Computed values

Compound & Symmetry & Case & measured & Functional & Remark & Result \\
\hline
Ti2PS2 & R-3m & sheet, 2-layer-thick film & - & HISS & - & calculated E_gap 0.00 eV \\
ScHfTaO6 & P42nm & - & - & r²SCAN+D3(BJ)-ATM & - & formation enthalpy -3.59 eV per atom \\
La2BiO2 & Fmmm & - & - & r2SCAN & - & density of electronic states g(E) within roughly 0.4 eV on either side of the Fermi level 0.153 states/eV per atom \\
Pt5In2 & Cccm & - & - & r²SCAN+SOC & - & density of electronic states g(E) within roughly 0.4 eV on either side of the Fermi level 0.481 states/eV per atom \\
InBi (indium bismuthide) & P4/nmm & Re_{In} defect, 6.25% Re doping & - & PBEsol & - & density of electronic states g(E) within roughly 0.4 eV on either side of the Fermi level 0.470 states/eV per atom \\
YbMnSb2 & P4/nmm & neutral Mn_{Sb} defect (4-fold site), 32-atom simulation cell & - & LDA+U & doubtful; 4f moments left out & M_tot per cell 3.655 Bohr magnetons; largest on-site spin moment 4.232 Bohr magnetons \\
Rh3Sn7 & Im-3m & neutral Rh vacancy, 40-atom cell, Sn-rich & - & PET-OMat-S (machine-learned potential) & - & ΔEf 0.70 eV \\
MoNi9Ga2 & P4/mmm & neutral V_{Ni} defect (site 1 of 4), 48-site supercell, all Δμ = 0 relative to the elemental phases & - & PET-OMat-S (machine-learned potential) & - & ΔEf 1.96 eV \\
InAl5P2Sb4 & Cm & Ga_{Al} defect (site 2 of 5), 10% Ga doping & - & HSE06 & - & a 18.50 Å; lattice constant b 4.236 Å; lattice constant c 8.503 Å; doped-site bond distance d_avg, averaged over the 4 nearest neighbours 2.597 Å; lattice volume change on a per-atom basis 0.012 % \\
RbMoPO5Cl & P4/nmm & (100) surface, 9.7 Å film & - & SOGGA & - & electron affinity 4.47 eV \\
SrPtGa3(100) surface & Cmcm & 6.3 Å thick & - & r2SCAN & - & E_surf 1.13 J/m^2 \\
Sc3RuPt2 & P-3m1 & - & - & PBEsol & - & average volume per atom 16.7 Å³/atom \\
MgZnSSe & Pm & - & - & MS2 & - & calculated largest energy gap near the Fermi level 2.500 eV; calculated E_LUMO − E_HOMO 2.500 eV \\
Sr2ZrTiO6 & C2/m & neutral V_{Sr} defect, 30-atom simulation cell & - & r2SCAN & - & mean outward NN displacement Δr around the defect 0.228 Å; maximum change in position of a host atom 0.265 Å \\
Ag2CuInSe4(100) surface & I-42m & 14.2 Å thick & - & optB88-vdW & - & density of electronic states g(E) within roughly 0.2 eV on either side of the Fermi level 0.490 states/eV per atom \\
Ba2La2SiGe3 & Cm & - & - & MACE-MPA-0 (machine-learned potential) & - & formation enthalpy -0.68 eV per atom \\
WMo3Se5Te3 & P1 & As_{Te} defect (next to 2 Mo and 1 W), 1 out of 6 & - & PET-OMAD-S (machine-learned potential) & doubtful: it includes the strain energy of another functional's geometry & energy of substitution 0.21 eV \\
Ca3Sc3ZnS8 & R-3m & neutral Zn-on-Sc antisite, 60-atom cell & - & r2SCAN & - & mean outward NN displacement Δr around the defect -0.014 Å; maximum change in position of a host atom 0.083 Å \\
PbSnO3 (lead metastannate) & I4/mcm & - & PbSnO3 (Fd-3m): band gap 2.8 eV (powder, UV-vis diffuse reflectance) & HSE06 & - & calculated E_gap 3.01 eV \\
GaAl2P2Sb & I-4m2 & Hg_{Ga} defect, 1 out of 5 & - & r²SCAN+D3(BJ) & - & energy of substitution 1.57 eV \\
Sc3Hf & Pmmn & - & - & MACE-MPA-0 (machine-learned potential) & - & shear modulus (VRH average) 45.46 GPa; VRH Young's modulus 109.2 GPa; highest Gamma-point phonon wavenumber of the calculated cell 210.2 1/cm; Voigt-Reuss-Hill Poisson ratio ν_VRH 0.201; speed of sound (longitudinal, polycrystalline) 4.652 km s⁻¹; S-wave velocity of the polycrystalline material 2.847 km s⁻¹ \\
LaRu2Sb2(101) surface & I4/mmm & 8.2 Å thick & - & r2SCAN & - & calculated E_gap 0.00 eV \\
TaRhZn2 & Cmm2 & - & - & PBEsol & - & incompressibility 159 GPa \\
CaH2PbO2Br2 & Cm & I_{Br} defect (site 2 of 2), 1 out of 8 & - & PBEsol & - & calculated largest energy gap near the Fermi level 2.987 eV; calculated E_LUMO − E_HOMO 2.987 eV \\
Rb2CuAuCl6 & I4/mmm & - & - & r2SCAN & - & calculated largest energy gap near the Fermi level 1.973 eV \\
behoite (BeH2O2) & - & - & - & HSE06 & - & calculated largest energy gap near the Fermi level 7.513 eV; calculated E_LUMO − E_HOMO 7.513 eV \\
SnGe2Si3N8 & Imm2 & neutral V_{N} defect (next to 2 Ge and 2 Si), 28-atom simulation cell & - & PBEsol & doubtful & calculated largest energy gap near the Fermi level 0.446 eV \\
Cd8SeTe7 & R3m & Cl_{Te} defect (site 5 of 7), 14.3% Cl doping & - & optB86b-vdW & doubtful & M_tot per cell 0.074 Bohr magnetons; largest on-site spin moment 0.017 Bohr magnetons \\
Mg2LaAg & F-43m & neutral Mg_{La} defect, 64-atom simulation cell & - & LDA & - & density of electronic states g(E) within roughly 0.4 eV on either side of the Fermi level 0.663 states/eV per atom \\
CaSnO3 & R-3 & Lu substituting for Ca, 1 in 8 & - & PBEsol & - & energy of substitution 0.05 eV \\
AgAlO2 (silver aluminate) & Pna21 & Pb_{Ag} defect, 1 out of 8 & - & revTPSS & doubtful: it includes the strain energy of another functional's geometry & energy of substitution -0.74 eV \\
FeCo4(101) surface & I4/m & 7.6 Å thick & - & WC & - & density of electronic states g(E) within roughly 0.2 eV on either side of the Fermi level 1.375 states/eV per atom; spin polarization ratio near the Fermi energy -76.88 %; largest on-site spin moment 2.886 Bohr magnetons \\